Calculated properties

r2SCAN meta-GGA run on HgZn2STe2 (space group No. 44), at the lattice parameters of Cd2HgSTe2 finished: average nearest-neighbor distance ⟨dNN⟩ = 2.689 angstrom, Zn-site bond length averaged over the 4 nearest neighbours = 2.710 angstrom
optB86b-vdW run on Ag2Sr2PAs (space group No. 187), at 4 GPa (remark: doubtful: the gap is so narrow that the bands may be crossed or inverted) finished: computed energy gap = 0.10 eV
rigid-ion Morse (force field) run on Sn2ZrSr2BaO9 (space group No. 156) finished: atomic volume = 13.9 A^3/atom
HSE03 run on ZrAsP (space group No. 129) finished: electronic DOS in a window of about ±0.2 eV centered on the Fermi energy = 0.319 states/eV per atom
DFT (PBEsol) run on lanthanum copper silicide La2CuSi (space group No. 225) finished: Debye characteristic temperature from elastic data = 208.9 K
PET-OMat-S (machine-learned potential) run on Pd2P (space group Fm-3m) finished: longitudinal wave speed cL in a polycrystal = 4.623 km s⁻¹, aggregate shear-wave velocity VS = 1.656 km s⁻¹, Debye characteristic temperature from elastic data = 223.8 K
rVV10 run on Sn2SeS (space group No. 26) finished: maximum zone-centre vibrational frequency of the computational cell = 246.9 cm-1
r2SCAN meta-GGA run on indium aluminum antimonide In3Al2Sb5 (space group No. 160) (remark: without LO-TO splitting) finished: highest optical phonon frequency at Γ = 318 cm-1
rVV10 run on Mo2TaS5Se (space group No. 156) finished: atomic volume = 19.3 A^3/atom
DFT (PBEsol) run on chlorargyrite (AgCl), uniaxial ε_[111] = +1.6%, ε⊥ = 0 finished: minimum optical phonon frequency ω_min at the Γ point (imaginary modes negative) = 106.8 cm-1, mean clamped-ion dielectric constant = 5.465, directionally averaged long-wavelength refractive index = 2.338, linear birefringence (e-ray index minus o-ray index) = 0.013 [measured: unstrained AgCl (Fm-3m): electronic permittivity 4, refractive index 2 (rounded)]
r2SCAN meta-GGA run on silver indium gallium fluoride Ag2InGaF6 (space group No. 12) finished: crystal density = 6.204 g/cm³, unit-cell parameter a = 7.667 angstrom, b = 7.479 angstrom, β (conventional cell) = 115.3 °
r2SCAN meta-GGA run on fergusonite NbLuO4 (space group No. 15), (001) biaxial strain, ε = -1% finished: atomic volume = 11.7 A^3/atom
r2SCAN meta-GGA run on Ba-Sr-In compound BaSrIn2 (space group No. 123) finished: crystal density = 5.228 g/cm³, average nearest-neighbor distance ⟨dNN⟩ = 3.536 angstrom, unit-cell parameter a = 4.208 angstrom, lattice constant c = 8.154 angstrom, In-site bond length averaged over the 14 nearest neighbours = 3.850 angstrom
AM05 run on titanium niobium arsenide TiNbAs (space group No. 129) finished: electronic DOS in a window of about ±0.2 eV centered on the Fermi energy = 0.684 states/eV per atom
HSE06 hybrid DFT run on Ti-Mo-Cu compound Ti4Mo3Cu (space group No. 47) (remark: doubtful: it includes the strain energy of another functional's geometry) finished: heat of formation = -0.02 eV per atom
EAM (force field) run on Ta-Co compound Ta5Co (space group No. 10) finished: maximum zone-centre vibrational frequency of the computational cell = 178.1 cm-1
DFT (PBEsol) run on CdZnHgMgTe4 (space group No. 8) finished: electron effective mass m* = 0.06 mₑ
DFT (PBEsol) run on Ni3Si (space group I4/mmm), on the lattice of Ni3Ge finished: magnetization M = 0.00 μB/atom
revTPSS run on ScInB2N4 (space group No. 121) finished: computed Eg^dir = 2.041 eV
HSE06 hybrid DFT run on nickel molybdenum fluoride NiMoF6 (space group No. 148) finished: magnetization M = 0.00 μB/atom
r2SCAN+D3(BJ)-ATM run on Al5NPAs3 (space group No. 8) finished: electron effective mass m* = 0.46 mₑ
sX-LDA run on A-type Y2O3 (space group P-3m1) finished: computed energy gap = 5.51 eV [measured: Y2O3 (Ia-3): band gap 5.6 eV (approximate)]
GW (G0W0@HSE06) run on rubidium silver copper telluride Rb2AgCuTe2 (space group No. 187) finished: computed Eg^dir = 1.598 eV
r2SCAN meta-GGA run on titanium niobium carbide TiNbC2 (space group No. 25) finished: heat of formation = -0.26 eV per atom